L12 TiAl3, Hf atom occupying a Ti lattice site (Hf_{Ti}), 1 of 8 replaced
functional: MACE-MPA-0 (machine-learned potential)
energy of substitution: 0.13 eV

V3C [Pmmn]
functional: PET-OMat-S (machine-learned potential)
lowest zone-center optical phonon frequency (negative if imaginary): 109.4 cm-1

Sr2Rh4NiSb3 [P-4m2], neutral Sr vacancy, 30-atom cell, from the pure elements
functional: r²SCAN
energy of formation: 3.50 eV

BaAgGa3 [I4mm], neutral Ba vacancy (V_{Ba}), 25-atom supercell, referenced to the pure elements
functional: r2SCAN+D4+SOC
remark: doubtful
energy of formation: 3.67 eV

BeZn4S5 [I-4m2]
functional: r²SCAN
a: 3.726 Å
cell length c: 26.63 Å

GaAl2As3 [P63mc], (10-10) surface, 10.4 Å film
functional: r²SCAN
surface energy γ: 0.72 J m-2

YZnSn2 [P4/nmm]
functional: PET-MAD-S 1.6 (machine-learned potential)
mean atomic volume: 23.3 Å^3/atom

Pb6S2TeSe3 [C2]
functional: HSE06
E_f: -0.55 eV atom⁻¹

NdTlS2 [R-3m]
functional: HSE06
calculated bandgap: 2.20 eV

MgZnS2 [Pnma], (001)-oriented surface, slab thickness = 20.6 Å
functional: HISS
calculated bandgap: 3.80 eV

RbKCl4 [P-1]
functional: HSEsol
calculated bandgap: 3.74 eV

Hf2PdCu2 [P4/mbm], (100)-oriented surface, slab thickness = 6.8 Å
functional: vdW-DF-C09
E_vac − E_F: 3.49 eV

W3MoS6Se2 [Imm2], Cl atom occupying a Se lattice site (Cl_{Se}), 1 of 4 replaced
functional: HSE06+D3(BJ)
calculated widest DOS gap near the Fermi level E_F: 1.302 eV
calculated electronic gap between occupied and empty levels: 0.000 eV

Ba2MgF6, (100) film, about 8 Å thick (on the ordered crystal's own axes), with Br for the outermost F
functional: r²SCAN
conduction band minimum below the vacuum level: 1.76 eV

HfTiCu [P4/nmm], (110)-oriented surface, slab thickness = 8.6 Å
functional: LDA
remark: doubtful: it includes the strain energy of another functional's geometry
surface energy γ: 2.39 J m-2

ScBiSe3 [P21/m], (010)-oriented surface, slab thickness = 3.9 Å
functional: WC
ionization potential: 5.68 eV

InAl3As3Sb [P3m1]
functional: r²SCAN
calculated bandgap: 0.81 eV

BaPdBiSb [P21/m]
functional: PBEsol
DOS near E_F (about ±0.4 eV): 0.414 states/eV per atom

ScPd7As2 [I4/mmm], (100)-oriented surface, slab thickness = 6.0 Å
functional: r²SCAN
E_vac − E_F: 4.37 eV

InAl2N3 [Imm2], neutral H interstitial, 54-atom cell, from the pure elements
functional: MACE-MPA-0+D3(BJ) (machine-learned potential)
energy of formation: 0.50 eV

wurtzite-derived Zn3MoN4, vanadium atom occupying a Mo lattice site, 1 of 4 replaced
functional: r²SCAN
calculated widest DOS gap near the Fermi level E_F: 2.373 eV
calculated electronic gap between occupied and empty levels: 0.000 eV

ScAl2GaO6 [R3]
functional: PBEsol
directionally averaged hole effective mass (harmonic mean): 1.631 mₑ
G_VRH: 106.2 GPa
Young's modulus E in the Hill approximation: 273.9 GPa
stiffness matrix element C11: 389.1 GPa
stiffness matrix element C12: 174.3 GPa
stiffness matrix element C13: 123.3 GPa

KNaRu2O6 [C2/c]
functional: HSE06
remark: not the ground state; doubtful
conduction-band effective mass: 3.99 mₑ

Ga3Al2N2P3 [I-4m2]
functional: MACE-MPA-0 (machine-learned potential)
bulk elastic modulus: 102 GPa

RaMnSbF [P4/nmm]
functional: HSE06
remark: not the ground state; doubtful: it includes the strain energy of another functional's geometry
E_f: -1.83 eV atom⁻¹

Ba2Au5As3 [P-4m2]
functional: r²SCAN
E_f: -0.55 eV atom⁻¹

Ga2AlP2As [Pmm2], Ge atom occupying an Al lattice site (Ge_{Al}) (next to 2 As and 2 P), 1 of 4 replaced
functional: r²SCAN
calculated widest DOS gap near the Fermi level E_F: 1.122 eV
calculated electronic gap between occupied and empty levels: 0.000 eV

HfZrAg [I4mm], (110) surface, 4.5 Å film
functional: r²SCAN
DOS near E_F (about ±0.2 eV): 1.417 states/eV per atom

Zn8S5SeTe2 [P3m1], neutral S vacancy (V_{S}) (site 5 of 5), 64-atom supercell, referenced to the pure elements
functional: HSE06
energy of formation: 3.94 eV

LaSc5Zn4, slab cut parallel to the (101) plane, ~10 Å thick, indexed on the ordered crystal's axes, outermost Sc replaced by Hf
functional: rev-vdW-DF2
E_vac − E_F: 3.84 eV

Rh2O3(II)-type Fe2O3
functional: HISS
calculated widest DOS gap near the Fermi level E_F: 3.204 eV
calculated electronic gap between occupied and empty levels: 3.204 eV
highest spin magnetic moment among all atomic sites: 4.239 μ_B
lab value: Fe2O3 (hematite (corundum type), R-3c): band gap 2.0 eV (literature experiment); Fe2O3 (α, corundum, R-3c): ordered moment 5 μB (for Fe)

Nb2W2SeTe7 [P3m1], Sb atom occupying a Te lattice site (Sb_{Te}) (site 6 of 7), 1 of 21 replaced
functional: LDA
DOS near E_F (about ±0.4 eV): 0.544 states/eV per atom